Calculated properties

HfZnAg2Te4 (I-4, no. 82) was studied in B3LYP, where its volume per atom equals 34.3 Å³ per atom.
RbH (rubidium hydride) (P6_3/mmc, no. 194) was studied in DFT (PBEsol), where its volume per atom equals 25.5 Å³ per atom. As measured, RbH (Fm-3m) has a volume of 27.50 Å³/atom (diffraction).